Calculated properties

1. HfAgGa<sub>2</sub> [#123], (001)-plane biaxial strain: +3%: PBE calculated bandgap energy 0.0 eV
2. ordered Sc<sub>0.6</sub>Al<sub>0.4</sub>N [#166]: PBEsol calculated bandgap energy 0.4 eV
3. TiWAl<sub>2</sub> [#65]: LDA calculated bandgap energy 0.0 eV
4. In<sub>2</sub>GeSiO<sub>7</sub> [#8]: AM05 calculated bandgap energy 2.5 eV
5. GaSb: HSE06 calculated bandgap energy 0.7 eV [observed: band gap = 0.8 eV (80 K, optical absorption edge)]
6. CaHfCu<sub>10</sub> [#191]: vdW-DF2 calculated bandgap energy 0.0 eV
7. AlN [#216], (111)-plane biaxial strain: -2%: HSE06 calculated bandgap energy 4.5 eV [observed: unstrained AlN (zinc blende, F-43m): band gap = 5.34 eV (indirect)]
8. LaAgW<sub>2</sub>O<sub>8</sub> [#12], (001)-plane biaxial strain: -2%: HSE06@PBE calculated bandgap energy 4.6 eV
9. ordered Ga<sub>0.75</sub>Al<sub>0.25</sub>N [#6], pressurized to 4 GPa: GW (G₀W₀@PBE) calculated bandgap energy 3.9 eV [observed: Ga0.75Al0.25N (alloy, P63mc): band gap = 3.95 eV (film, 106 nm, 300 K, spectroscopic ellipsometry)]
10. LiBiHfTiO<sub>6</sub> [#216], pressurized to 6 GPa: HSEsol calculated bandgap energy 2.5 eV
11. Sr<sub>3</sub>HfSn<sub>2</sub>O<sub>9</sub> [#123]: HSE06 calculated bandgap energy 3.2 eV
12. ordered CsAl<sub>0.5</sub>Ga<sub>0.5</sub>S<sub>2</sub> [#5], (001)-plane biaxial strain: -1.2%: r²SCAN calculated bandgap energy 3.8 eV
13. YNbO4 [Cmmm]: GW (G₀W₀@LDA) calculated bandgap energy 3.7 eV [observed: YNbO4 (C2/c): band gap = 4.4 eV (transmittance)]
14. Ti<sub>4</sub>CN<sub>3</sub> [#123], +1% uniaxial deformation along [001]: PBE calculated bandgap energy 0.0 eV
15. ordered MoS<sub>1.5</sub>Se<sub>0.5</sub> [#156], +1.2% uniaxial deformation along [11-20]: PBE calculated bandgap energy 0.7 eV [observed: MoS1.5Se0.5 (alloy, P63/mmc): optical gap = 1.79 eV (1 layer, photoluminescence)]
16. Zr2GeSiO8 [I-4], -3% biaxial strain in the (001) plane, other dimensions held: rSCAN calculated bandgap energy 5.0 eV